tetragonal Mo1 Zr4 (space group I4/m) by r²SCAN, for its lowest face => surface energy 1.46 J/m², work function 3.37 eV
RuAsSe (space group P21/c) by HSE => computed band gap 1.24 eV
Cs2AgTaTe4 (space group C2) by r²SCAN+rVV10 => density 5.47 g/cm³, energy above competing phases -11 meV/atom, cohesive energy 3.65 eV/atom
orthorhombic Ca1 O6 Pt3 (space group Immm), (001) slab by r²SCAN => surface energy 1.10 J/m2
Mg2IrSn (space group P63/mmc) by r²SCAN => volume 19.2 Å³/atom
Li3Se4 (space group P-1) by r²SCAN+rVV10 => density 3.69 g/cm³, cohesive energy 3.07 eV/atom
tetragonal Be7 Cd2 Te10 Zn1 (space group P-4m2), temperature: 300 by Boltzmann equation in r²SCAN+rVV10 => mean lattice thermal conductivity at 300 K by the Boltzmann equation in r2SCAN 8.05 W/(m K), lattice thermal conductivity in r2SCAN with dispersion forces at 300 K in the worst direction 2.87 W/(m K), ratio of the lattice thermal conductivity in r2SCAN with dispersion forces at 300 K in the best direction to that in the worst 3.7, mean width of the phonons, as a share of their frequency, in r2SCAN with dispersion forces at 300 K 0.9 %, share of the lattice thermal conductivity that is tunnelling between modes at 300 K by the Boltzmann equation in r2SCAN 2.08 %
orthorhombic Mn1 Ru1 Sn1 (space group Pnma) by r²SCAN => net moment 0.00 μB/atom
tetragonal Al1 As4 Ga1 Hg1 Si1 (space group I-4) by r²SCAN => Debye mean of the sound speeds 3.00 km/s, highest sound speed in any direction 5.07 km/s, lowest sound speed in any direction 2.21 km/s, acoustic impedance of a polycrystal 26.5 MRayl, least lattice thermal conductivity at 300 K by Cahill's model 0.65 W/(m K)
orthorhombic Ba2 Fe4 O1 S5 (space group Pmc2_1) by r²SCAN => lead of parallel spins over the best other order -182 meV per magnetic atom
hexagonal Al1 O6 Rh1 Sr2 (space group P6_3/mmc) by r²SCAN => energy of formation -2.40 eV/atom
Hg3SeS2 (space group Pnma) by r²SCAN+rVV10 => net moment 0.00 μB/atom
orthorhombic In1 N14 P8 (space group Imm2) by HSE => net moment 0.00 μB/atom
Nb5Si3 (space group I4/mcm) by r²SCAN => net moment 0.00 μB/atom
orthorhombic Cu1 O4 Pd3 (space group Cmmm) by r²SCAN+U => largest atomic moment 0.59 μB, magnetisation 0.00 T, size of the spin polarisation at Fermi level 0.00 %, lead of parallel spins over the best other order -9 meV per magnetic atom
TlBi (space group P3m1) by r²SCAN+rVV10 => net moment 0.00 μB/atom
orthorhombic Au3 In3 Pt2 Sn2 Zr5 (space group Imm2), (001) slab by r²SCAN (remark: may be polar) => surface energy 1.83 J/m2
PtSe2 (space group R-3m) by HSE06+D3 => volume 21.1 Å³/atom; vs measured: PtSe2 (P-3m1): volume = 20.18 Å³/atom (diffraction)
wurtzite BeTe by HSE => computed band gap 2.89 eV; vs measured: BeTe (F-43m): band gap = 2.8 eV (indirect)
tetragonal Au2 Cs1 Zn2 (space group I4/mmm), (001) slab by r²SCAN (remark: perhaps lowered by a distortion) => surface energy 0.34 J/m2
ZrCr2 (space group I41/amd) by r²SCAN => net moment 0.00 μB/atom
rutile SnO2 (space group P42/mnm), temperature: 300 by r²SCAN => lattice thermal conductivity along c at 300 K by the Boltzmann equation in r2SCAN 59.81 W/(m K); vs measured: thermal conductivity = 98 W/(m K) (along c, 300 K)
orthorhombic Mo1 Si4 Ti1 (space group F222) by r²SCAN => net moment 0.00 μB/atom
In4Se5 (space group C2), temperature: 300 by Boltzmann equation in r²SCAN+rVV10 => mean lattice thermal conductivity at 300 K by the Boltzmann equation in r2SCAN 0.96 W/(m K), mean width of the phonons, as a share of their frequency, at 300 K by the Boltzmann equation in r2SCAN 7.95 %, share of the lattice thermal conductivity that is tunnelling between modes at 300 K by the Boltzmann equation in r2SCAN 15.25 %
cubic BSb by HSEsol (remark: without LO-TO splitting) => top optical phonon 626 cm-1
trigonal Be4 Co1 Cu1 O6 (space group P-3m1), temperature: 300 by r²SCAN+U => lattice thermal conductivity along c at 300 K by the Boltzmann equation in r2SCAN+U 44.20 W/(m K)
tetragonal As4 Ba2 Fe2 O1 Ti2 (space group I4/mmm) by r²SCAN => largest atomic moment 2.89 μB, magnetisation 0.00 T, size of the spin polarisation at Fermi level 0.00 %, lead of parallel spins over the best other order -256 meV per magnetic atom
monoclinic ordered Ta0.5Nb0.5N (space group Pm), (102) slab by r²SCAN => surface energy 2.98 J/m2
HgZn3Sb8 (space group P21), temperature: 300 by r²SCAN+rVV10 => lattice thermal conductivity along c at 300 K by the Boltzmann equation in r2SCAN 2.22 W/(m K)
cubic Cu32 Ga1 Ge3 Li16 Si12 (space group Im-3m) by r²SCAN => contrast of the reflectance between polarisations at 633 nm 0 points, redness a* less yellowness b* 64
CdGa2GeSb4 (space group I-4) by r²SCAN+rVV10 => computed band gap 0.00 eV
monoclinic Bi1 O12 Sm1 V2 W2 (space group P2_1) by r²SCAN+U (remark: 4f levels left out) => computed band gap 1.22 eV